GGA-PBEsol gives the Nb-Co compound NbCo (Pm-3m) a V/N of 14.0 Å³ per atom. MACE-MPA-0 (machine-learned potential) predicts that Zn3SeTe2 (Imm2) has a V/N of 27.6 Å³ per atom. PET-MAD-S 1.6 (machine-learned potential) gives AlGa4NSb4 (Cm) a V/N of 24.7 Å³ per atom. EAM (force field) predicts that the Ta-W compound TaW7 (C2/m) has a V/N of 16.1 Å³ per atom. LDA gives ordered YSc0.5In0.5N2 (P2/m) (ε_biax = -0.8% in the (001) plane) a V/N of 12.7 Å³ per atom. PET-OMat-S (machine-learned potential) predicts that SnSi2O6 (C222) has a V/N of 16.5 Å³ per atom. r²SCAN predicts that Si3GeSn2 (Imm2) has a V/N of 24.9 Å³ per atom. GGA-PBEsol predicts that the Nb-Sn compound NbSn2 (Fddd) has a V/N of 21.9 Å³ per atom. Experimentally, NbSn2 (Fddd) has a volume of 22.12 Å³/atom (diffraction). r²SCAN predicts that Pb2HfTiO6 (P4mm) has a V/N of 13.5 Å³ per atom. PET-MAD-S 1.6 (machine-learned potential) predicts that ordered Ga2P0.5Sb0.5Bi (I-42m) (+1.5% axial strain in the [001] direction) has a V/N of 28.1 Å³ per atom. GGA-PBEsol gives ordered WNbGe0.5Si3.5 (Pm) a V/N of 14.1 Å³ per atom. SevenNet-l3i5 (machine-learned potential) gives ordered Sc0.8In0.2N (I4/mmm) a V/N of 11.8 Å³ per atom. GGA-PBE predicts that L12 Al3Sc (Pm-3m) has a V/N of 17.3 Å³ per atom. GGA-PBEsol predicts that rhombohedral boron subnitride B13N2 (at p = 16 GPa) has a V/N of 6.7 Å³ per atom. When B13N2 (R-3m) at ambient pressure is measured, the volume is 7.00 Å³/atom (297 K, diffraction). GGA-PBE gives the chromium tin fluoride CrSnF6 (R-3) a V/N of 15.9 Å³ per atom. GGA-PBEsol gives SnGe2Si3N8 (Pm) a V/N of 12.0 Å³ per atom. PBE+D3(BJ) predicts that GaNaSeTe (P-6m2) has a V/N of 29.7 Å³ per atom. LDA gives AgScF4 (R-3m) a V/N of 12.2 Å³ per atom. GFN1-xTB (tight binding) predicts that gray tin (Sn) has a V/N of 34.4 Å³ per atom. In the lab, it shows a volume of 34.19 Å³/atom (diffraction). PET-OMat-S (machine-learned potential) gives 6H-SiC a V/N of 10.5 Å³ per atom. As measured, it has a volume of 10.36 Å³/atom (6-layer polytype, diffraction). GGA-PBEsol gives the magnesium tin antimonide Mg14SnSb (Amm2) a V/N of 22.8 Å³ per atom. r²SCAN gives the hafnium niobium carbide HfNbC2 (P4/mmm) (ε_biax = +4.5% in the (001) plane) a V/N of 12.7 Å³ per atom. MACE-MPA-0 (machine-learned potential) gives ordered SrHf0.5Zr0.5O3 (P4/mmm) a V/N of 14.5 Å³ per atom. PBEsol+D3 gives cubic perovskite AlLaO3 (at p = 12 GPa) a V/N of 10.1 Å³ per atom. As measured, AlLaO3 (Pm-3m) at ambient pressure has a volume of 11.11 Å³/atom (diffraction). GGA-PBEsol predicts that AlSbP2F2 (P2/m) has a V/N of 18.7 Å³ per atom. r²SCAN gives the scandium aluminum nitride Sc2AlN3 (I4/mmm) (+2% axial strain in the [110] direction) a V/N of 10.6 Å³ per atom. Stillinger-Weber (force field) predicts that Zn2SeTe (R3m) (-3% biaxial strain in the (0001) plane) has a V/N of 24.8 Å³ per atom. SevenNet-l3i5 (machine-learned potential) gives ordered SnS0.6Te0.4 (R-3m) a V/N of 27.7 Å³ per atom. PET-OMat-S (machine-learned potential) gives Sn6Ge5Si (Cm) a V/N of 29.7 Å³ per atom. MACE-MPA-0 (machine-learned potential) predicts that Y2SbTe2S (P-3m1) has a V/N of 27.7 Å³ per atom. rSCAN predicts that the Mn-Au compound MnAu2 (I4/mmm) has a V/N of 16.7 Å³ per atom. GGA-PBE gives TaSiCSn (Pmm2) (at p = 5 GPa) a V/N of 16.4 Å³ per atom.